Computed values

We ran PBE+U on CsKVF5 (C2/m) and found that its cell length a is 14.30 Å, its unit-cell edge length b is 5.988 Å, its unit-cell parameter c is 7.940 Å and its lattice angle β of the conventional cell is 120.9 deg. We ran PBE+U on NiHg3O4 (No. 186) and found that its cell length a is 7.262 Å and its unit-cell parameter c is 5.791 Å. We ran PBE on Bi4MnRuBa2 (No. 119) (+0.5% equibiaxial strain in (001)) (remark: doubtful) and found that its cell length a is 4.627 Å, its unit-cell parameter c is 23.42 Å, its ρ_calc is 8.390 g/cm3, its mean distance to the closest neighbouring atom is 3.070 Å, its min. Bi–1NN distance is 2.694 Å and its longest Bi bond length in the first coordination shell is 3.272 Å. We ran PBEsol on HfVRe (Imma) and found that its cell length a is 5.160 Å, its unit-cell edge length b is 5.189 Å, its unit-cell parameter c is 7.296 Å, its ρ_calc is 14.13 g/cm3, its mean distance to the closest neighbouring atom is 2.729 Å and its min. V–1NN distance is 2.580 Å. When Cr3TaSi4 (No. 146) (uniaxial [0001] strain of +3%) is calculated with PBEsol, the cell length a is 6.514 Å, the unit-cell parameter c is 8.487 Å, the ρ_calc is 7.176 g/cm3, the mean distance to the closest neighbouring atom is 2.345 Å, the min. Si–1NN distance is 2.297 Å and the longest Si bond length in the first coordination shell is 3.065 Å. We ran PBE+U on ZnGeCrO4 (No. 62) and found that its cell length a is 10.54 Å, its unit-cell edge length b is 6.434 Å and its unit-cell parameter c is 5.019 Å. When ordered MoSSe0.25Te0.75 (No. 156) is calculated with rev-vdW-DF2, the cell length a is 3.320 Å, the unit-cell parameter c is 26.14 Å, the ρ_calc is 6.483 g/cm3, the mean distance to the closest neighbouring atom is 2.511 Å, the min. S–1NN distance is 2.423 Å and the longest S bond length in the first coordination shell is 2.436 Å. We ran LDA on SnCr3O8 (No. 12) (+0.75% equibiaxial strain in (001)) and found that its cell length a is 8.878 Å, its unit-cell edge length b is 5.968 Å, its unit-cell parameter c is 4.441 Å, its ρ_calc is 5.685 g/cm3, its mean distance to the closest neighbouring atom is 1.886 Å and its min. Cr–1NN distance is 1.860 Å. Experiment gives Al2SiO5 (P-1) a = 7.12, b = 7.848, c = 5.574 Å (single crystal, single-crystal X-ray diffraction, on the paper's own axes). Experiment gives unstrained Al2SiO5 (kyanite, P-1) a density of 3.675 g/cm³ (X-ray density). We ran r2SCAN on kyanite (Al2SiO5) (uniaxial [001] strain of -3%) and found that its cell length a is 5.613 Å, its unit-cell edge length b is 7.154 Å, its unit-cell parameter c is 7.614 Å, its ρ_calc is 3.727 g/cm3, its mean distance to the closest neighbouring atom is 1.704 Å and its min. Si–1NN distance is 1.620 Å. When ordered Ga0.5Al0.5N (No. 156) is calculated with PBEsol, the cell length a is 3.147 Å, the unit-cell parameter c is 15.28 Å, the ρ_calc is 4.740 g/cm3, the mean distance to the closest neighbouring atom is 1.911 Å, the min. N–1NN distance is 1.898 Å and the longest N bond length in the first coordination shell is 1.962 Å. When Co4HfP2 (No. 136) is calculated with PBE, the cell length a is 6.884 Å and the unit-cell parameter c is 3.509 Å. When Ni2Pt2CoSi4 (No. 156) (uniaxial [0001] strain of +0.5%) is calculated with PBE, the cell length a is 3.937 Å, the unit-cell parameter c is 9.671 Å, the ρ_calc is 8.683 g/cm3, the mean distance to the closest neighbouring atom is 2.311 Å, the min. Si–1NN distance is 2.209 Å and the longest Si bond length in the first coordination shell is 2.670 Å. We ran PBE on ordered Mg0.5Zn0.5O (No. 115) (+2.4% equibiaxial strain in (001)) and found that its cell length a is 3.361 Å, its unit-cell parameter c is 4.375 Å, its ρ_calc is 4.089 g/cm3, its mean distance to the closest neighbouring atom is 2.000 Å, its min. Zn–1NN distance is 2.014 Å and its longest Zn bond length in the first coordination shell is 2.014 Å. When Al7Ga2P3As6 (Cm) is calculated with PBEsol, the cell length a is 6.863 Å, the unit-cell edge length b is 11.89 Å, the unit-cell parameter c is 9.709 Å, the ρ_calc is 3.651 g/cm3, the mean distance to the closest neighbouring atom is 2.408 Å and the lattice angle β of the conventional cell is 90.01 deg. When ordered InP0.2As0.4Sb0.4 (No. 160) (-1.5% equibiaxial strain in (0001)) is calculated with PBE, the cell length a is 4.403 Å, the unit-cell parameter c is 55.35 Å, the ρ_calc is 5.352 g/cm3, the mean distance to the closest neighbouring atom is 2.677 Å, the min. As–1NN distance is 2.666 Å and the longest As bond length in the first coordination shell is 2.691 Å. We ran PBE on ordered Sc0.5In0.5N (No. 166) (-1% equibiaxial strain in (10-10)) and found that its cell length a is 3.292 Å, its unit-cell parameter c is 15.61 Å, its ρ_calc is 6.437 g/cm3, its mean distance to the closest neighbouring atom is 2.270 Å, its min. Sc–1NN distance is 2.251 Å and its longest Sc bond length in the first coordination shell is 2.274 Å.